Benchmark for Na2Bi5AuO11 (P4/mbm)

Volume. Calculations give 15.37 Å³/atom with DFT (r2SCAN). Experiment gives 15.12 Å³/atom (diffraction).